How well do first-principles methods describe (C2H7ON4)(C2N3) (C2/c)?

Volume
- experiment: 9.76 Å³/atom (130 K, diffraction)
- calculated, r²SCAN+rVV10: 9.39 Å³/atom